Calculations on Hf3Ta2SbN6 in P3m1 with MACE-MPA-0 (machine-learned potential) yield a V/N of 12 Å3/atom.
With HSE06 hybrid DFT, we obtain for Ba2AlTaO6 (barium aluminum tantalum oxide) in Fm-3m a V/N of 13 Å3/atom.
With PET-OMat-S (machine-learned potential), we obtain for SnMnS3 (tin manganese sulfide) in P21/m a V/N of 23 Å3/atom.
Calculations on Ba4Cu2Au intermetallic in P-1 (ordered variant in C2/m) with DFT (PBEsol) yield a V/N of 36 Å3/atom.
Calculations on HfTe (hafnium telluride) in P-6m2 with OFR2 yield a V/N of 23 Å3/atom.
Calculations on V3Al in Cmcm with SOGGA yield a V/N of 13 Å3/atom.
Calculations on ordered Ba0.5Sr0.5PbSe2 in P2/m with SOGGA yield a V/N of 30 Å3/atom.
With MACE-MPA-0 (machine-learned potential), we obtain for In2CoNi9 intermetallic in P4/mmm a V/N of 12 Å3/atom.
Calculations on Mg3Pb3Se5Te in P3m1 with r2SCAN meta-GGA yield a V/N of 33 Å3/atom.
Calculations on TiNb3S8 (titanium niobium sulfide) in P-3m1 ((0001) biaxial strain, ε = -1%) with rev-vdW-DF2 yield a V/N of 19 Å3/atom.
With r2SCAN meta-GGA, we obtain for V2TaIr9 intermetallic in P4/mmm a V/N of 14 Å3/atom.
Calculations on ilmenite-type MnGeO3 in R-3 with rigid-ion Morse (force field) yield a V/N of 11 Å3/atom. Experiment gives MnGeO3 (Pbca) a volume of 12.07 Å³/atom (diffraction).
Calculations on Pu in I4/mmm with DFT (PBEsol) (remark: doubtful) yield a V/N of 20 Å3/atom. In the lab, Pu (P21/m) shows a volume of 20.03 Å³/atom (diffraction).
Calculations on CrH3 in Pm-3m with DFT (PBEsol) yield a V/N of 5 Å3/atom.
With DFT (PBEsol), we obtain for BaRh2P2 (barium rhodium phosphide) in I4/mmm a V/N of 19 Å3/atom.
Calculations on TiMoTaC3 in P3m1 (at 16 GPa) with DFT (PBEsol) yield a V/N of 10 Å3/atom.
With r2SCAN meta-GGA, we obtain for Zr2Ni2Cu intermetallic in C2/c a V/N of 15 Å3/atom.
Calculations on CTe2 in P42/mnm (P = 2 GPa) with DFT-LDA yield a V/N of 26 Å3/atom.
Calculations on Ba2ZrS2Te2 in I4/mmm (uniaxial strain ε = -3% along [001]) with DFT (PBEsol) yield a V/N of 30 Å3/atom.
With DFT (PBEsol), we obtain for HgPbSeTe in R3m a V/N of 36 Å3/atom.
Calculations on Cd5ZnS5Se in Cm with Stillinger-Weber (force field) yield a V/N of 24 Å3/atom.
Calculations on RePd5Pb in P4/mmm with r2SCAN meta-GGA yield a V/N of 17 Å3/atom.
Calculations on MoCu3RuNi3 intermetallic in Amm2 with SevenNet-0 (machine-learned potential) yield a V/N of 12 Å3/atom.
With DFT (PBEsol), we obtain for Cu2ZnSnS4 (copper zinc tin sulfide) in Aem2 a V/N of 20 Å3/atom. In the lab, Cu2ZnSnS4 (I-4) shows a volume of 20.02 Å³/atom (293 K, diffraction).
With HSE06+D3, we obtain for O2IF in Cc (remark: doubtful: two programs disagree under rev-vdW-DF2) a V/N of 16 Å3/atom.
With PET-OMat-S (machine-learned potential), we obtain for HfZr2VN4 (hafnium zirconium vanadium nitride) in Cm a V/N of 11 Å3/atom.
Calculations on MgPb3Se3Te in Pmm2 with SCAN yield a V/N of 29 Å3/atom.
With r2SCAN meta-GGA, we obtain for MgCd2Hg2S5 in R3m (at 2 GPa) a V/N of 24 Å3/atom.
Calculations on WMoRuNi intermetallic in Pmm2 (uniaxial strain ε = +0.8% along [010]) with AM05 yield a V/N of 14 Å3/atom.
With r²SCAN+rVV10, we obtain for Pd4InSn2Sb (palladium indium tin antimonide) in I4/mmm a V/N of 20 Å3/atom.
With DFT (PBEsol), we obtain for Sr3Ga intermetallic in P4/mmm a V/N of 39 Å3/atom.
With r2SCAN meta-GGA, we obtain for Ta3NbW2C3 (tantalum niobium tungsten carbide) in P3m1 (12% unlike-species pairs, P3m1 ordering) a V/N of 13 Å3/atom.